First-principles data

Within DFT (PBE), orthorhombic Cu₂GaInO₄ in Pmma, No. 51 (under uniaxial strain of +4.5% in the [001] direction) is found to have a maximum first-shell bond length around copper of 1.863 angstrom and a strain averaged over the two transverse directions of -1.047 %.

rock salt AsY in Fm3̄m, No. 225 (uniaxial strain ∥ [001]: -2.25%, transverse dimensions constant) was studied in DFT (PBEsol) (remark: without LO-TO splitting), where its highest phonon wavenumber at q = 0 (without LO–TO splitting) equals 220 cm-1.

tetragonal AsCd₂InO₂ in I4/mmm, No. 139 was studied in DFT (PBEsol), where its theoretical density equals 7.031 g cm⁻³, its average nearest-neighbor distance ⟨d_NN⟩ equals 2.333 angstrom, its a equals 4.249 angstrom, its c-axis length equals 11.68 angstrom and its mean distance d_avg of the 4 nearest atoms from the As site equals 3.005 angstrom.

Within DFT (PBEsol), tetragonal N₅W₄Zr in I4/m, No. 87 is found to have a V/N of 10.5 Å3/atom.

t-O₂Zr (under uniaxial strain of +2% in the [110] direction) was studied in DFT (PBEsol), where its V/N equals 11.2 Å3/atom. As measured, unstrained O2Zr (P42/nmc) has a volume of 11.16 Å³/atom (diffraction).

Within DFT (PBEsol), Ti3CrW2N6 in P-6 (remark: doubtful) is found to have a N(E) within ~0.4 eV of E_F of 0.286 states/eV per atom.

Li5Cl4Br in I4/mmm was studied in PET-OMAD-S (machine-learned potential), where its V/N equals 17.0 Å3/atom.

trigonal Ga₂InO₆Sc in P3̄m1, No. 164 (under biaxial strain of -1% in the (0001) plane) was studied in DFT (PBE), where its computed minimum direct energy gap equals 2.424 eV.

Within DFT (PBEsol), LuIn3 in Pm-3m (-3.6% biaxial strain in the (001) plane, other dimensions held) (remark: doubtful) is found to have an average electron speed at the Fermi level of 6.792 10⁵ m/s.

Within WC, hexagonal B₄Ir₅ in P6₃/mmc, No. 194 is found to have a N(E) within ~0.4 eV of E_F of 0.396 states/eV per atom.

tetragonal Al₇InN₈ in P4/mmm, No. 123 (under biaxial strain of +3% in the (001) plane) was studied in DFT (PBEsol), where its hole effective mass m_h* harmonically averaged over directions equals 0.469 m_e, its strain-induced change in total energy equals 20.08 meV atom⁻¹ and its mean in-plane stress σ_∥ (positive = tensile) equals 11.24 GPa.

SnGe2S3 in Immm was studied in DFT (PBEsol), where its lowest optical phonon frequency at Γ (imaginary shown as negative) equals -101.0 cm-1.

Within DFT (PBEsol), tetragonal CuO₄Pr₂ in I4/mmm, No. 139 is found to have a heat of formation of -2.76 eV atom⁻¹.

Within DFT (PBE), tetragonal Br₃Cl₃Cs₂Ge₂ in P4mm, No. 99 is found to have an electron effective mass of 0.13 m_e.

Within DFT (PBEsol), monoclinic HNaO in P2₁/m, No. 11 (under biaxial strain of +1% in the (001) plane) (remark: doubtful) is found to have a hole effective mass m_h* harmonically averaged over directions of 1.296 m_e.

Within PET-OMat-S (machine-learned potential), trigonal Ge₂S₅SbSc in P3m1, No. 156 (remark: doubtful: it includes the strain energy of another functional's geometry) is found to have a heat of formation of -0.66 eV atom⁻¹.

cubic AlW₃ in Pm3̄n, No. 223 was studied in DFT (r2SCAN), where its heat of formation equals -0.08 eV atom⁻¹.

Within DFT (PBEsol), orthorhombic Ca₂Si (uniaxial strain ∥ [010]: -3%, transverse dimensions constant) is found to have a lowest optical phonon frequency at Γ (imaginary shown as negative) of 97.78 cm-1.

monoclinic Mo₂SeTe₃ in Pm, No. 6 (under biaxial strain of +2% in the (001) plane) was studied in DFT-LDA, where its V/N equals 23.9 Å3/atom.

Within DFT (PBE), rhombohedral CHf₅O₄ in R3̄m, No. 166 is found to have a V/N of 11.9 Å3/atom.

cubic AsMnPt in F4̄3m, No. 216 was studied in DFT (PBEsol), where its Debye temperature from elastic wave velocities equals 174.3 K.

SeZn (under biaxial strain of -0.5% in the (001) plane) was studied in DFT (PBE), where its theoretical density equals 5.115 g cm⁻³, its average nearest-neighbor distance ⟨d_NN⟩ equals 2.478 angstrom, its minimum distance from Se to its nearest neighbors equals 2.478 angstrom and its maximum first-shell bond length around selenium equals 2.478 angstrom. In the lab, unstrained SeZn (zincblende, F-43m) shows a density of 5.27 g/cm³.

insoluble anhydrite (CaO₄S) was studied in DFT (PBEsol) (remark: without LO-TO splitting), where its highest phonon wavenumber at q = 0 (without LO–TO splitting) equals 1126 cm-1. Measurements on it find a highest zone-centre phonon of 1160 cm⁻¹ (Raman).

Within DFT (PBEsol), tetragonal HfO₆Sr₂Zr in I4/m, No. 87 (under biaxial strain of -0.8% in the (001) plane) (remark: doubtful) is found to have a hole effective mass m_h* harmonically averaged over directions of 0.812 m_e.

Within MACE-MPA-0 (machine-learned potential), tetragonal Co₄Mn₅Pd in P4/m, No. 83 is found to have a heat of formation of -0.04 eV atom⁻¹.

Within DFT (PBEsol), NbVN2 in Ama2 is found to have a N(E) within ~0.4 eV of E_F of 0.326 states/eV per atom and a relative energy E_rel (reference: P6̄m2 ordering) of -21.76 meV atom⁻¹.

Within DFT (PBEsol), alpha-GeTe is found to have a B_0 of 41 GPa. Measurements on GeTe (R3m) find a bulk modulus of 38.7 GPa (rhombohedral, ceramic, 300 K, derived from ultrasonic sound velocities).

Within DFT (PBE), monoclinic Mo₃O₁₂W in Pm, No. 6 (shear strain of +0.75% between the [100] and [001] directions) is found to have a computed minimum direct energy gap of 2.225 eV.

L12 MnNi3 in Pm-3m (-0.5% biaxial strain in the (111) plane) was studied in PET-OMat-S (machine-learned potential), where its V/N equals 11.2 Å3/atom. Experimentally, unstrained MnNi3 (Pm-3m) has a volume of 11.60 Å³/atom (diffraction).

Within rVV10, trigonal Ga₄S₂SeTe in P3m1, No. 156 (under biaxial strain of +1% in the (0001) plane) is found to have a computed minimum direct energy gap of 0.170 eV.

Within rev-vdW-DF2, hexagonal CGe in P6₃/mmc, No. 194 is found to have an electron effective mass of 0.10 m_e.

Within DFT (PBEsol), BaYCu2O5 in P4/mmm is found to have a N(E) within ~0.2 eV of E_F of 0.450 states/eV per atom.